Simulation summary

Formula  Space group  Functional  Atomic volume [Å^3/atom]  experiment
CsSO3F (cesium fluorosulfate)  P21/c  r2SCAN+rVV10  17.9  -
SmVO4 (samarium vanadate)  I41/amd  r2SCAN  14.0  volume = 13.89 Å³/atom (diffraction)
Cd2TeS  P3m1  r2SCAN+rVV10  29.6  -
orthorhombic lanthanum titanium trioxide  Pnma  r2SCAN+U  12.6  volume = 12.52 Å³/atom (diffraction)